Calculated properties

compound; symmetry; system; method; remark; bulk modulus B [GPa]; expt.
trigonal BaK2S2; P-3m1, no. 164; -; PBEsol; -; 28; -
hexagonal SiGe; P6_3/mmc, no. 194; -; PBEsol; -; 82; -
trigonal BaSr2Ti3O9; P-3m1, no. 164; -; MACE-MPA-0+D3(BJ) (machine-learned potential); -; 180; -
tetragonal Rb2Zr2O5; P4/mmm, no. 123; -; PBE; -; 83; -
GeSi4C5; R3m; -; GFN1-xTB (tight binding); -; 196; -
L12 Pt3Zn; Pm-3m; -; PBEsol; -; 248; -
trigonal Ge4SnC3; P3m1, no. 156; -; PET-OMat-S (machine-learned potential); -; 91; -
cubic platinum; Fm-3m, no. 225; -; PBEsol; -; 293; bulk modulus 279 GPa
HfPtSi; F-43m; -; PBE; -; 161; -
monoclinic Pb3Si4Ge7; Cm, no. 8; -; PET-OMat-S (machine-learned potential); -; 50; -
monoclinic SrHf5; P2/m, no. 10; -; PET-OMAD-S (machine-learned potential); -; 64; -
TaZr2NbSi4; Pmmm; -; PBE; -; 141; -
orthorhombic RuNbO4; Cmmm, no. 65; -; SevenNet-l3i5 (machine-learned potential); -; 239; -
monoclinic AuFeV2O7; C2, no. 5; -; PET-OMat-S (machine-learned potential); -; 75; -
monoclinic AuCuSnBi; P2/m, no. 10; -; MACE-MPA-0 (machine-learned potential); -; 67; -
RuCoNi2Si8; Cmmm; -; GFN1-xTB (tight binding); -; 123; -
cubic HfTa3C4; Pm-3m, no. 221; -; AM05; -; 328; -
orthorhombic Ta3W5; Pmmm, no. 47; -; MACE-MPA-0 (machine-learned potential); -; 322; -
tetragonal GaAl2P3; I-4m2, no. 119; in the unit cell of GaAl2As3; PET-MAD-S 1.6 (machine-learned potential); -; 51; -
rock-salt CdS; Fm-3m; -; PBEsol; -; 85; CdS (hexagonal, P63mc): bulk modulus 59 GPa (293 K, polycrystal average from single-crystal data)
MgCoAu; Amm2; -; EAM (force field); doubtful: it relaxed to a cell whose proportions differ from the given one's by over 8%; 122; -
trigonal TiSiC2; P3m1, no. 156; -; PET-MAD-S 1.6 (machine-learned potential); -; 187; -
wurtzite GaN; P63mc; -; MACE-MPA-0 (machine-learned potential); -; 155; bulk modulus 180 GPa
HgTe; F-43m; -; PBE; -; 34; bulk modulus 42.3 GPa
hexagonal Ta2VC3; P-6, no. 174; -; vdW-DF-cx; -; 263; -
trigonal Zr2SSe3; P3m1, no. 156; -; PBE+D3(BJ); -; 37; -
rhombohedral NbTi4N5; R-3m, no. 166; -; PET-OMAD-S (machine-learned potential); -; 280; -
Pb2SSe; P-1; P-1 order; PET-OMat-S (machine-learned potential); -; 49; -
B20 cobalt monosilicide; -; -; PBE; -; 220; bulk modulus 207 GPa
PtNi3GeSi3; Pm; -; MACE-MPA-0 (machine-learned potential); -; 157; -
cubic InAlO3; Pm-3m, no. 221; -; PBEsol; -; 195; -
TaAg3; Pm-3m; -; MACE-MPA-0 (machine-learned potential); -; 116; -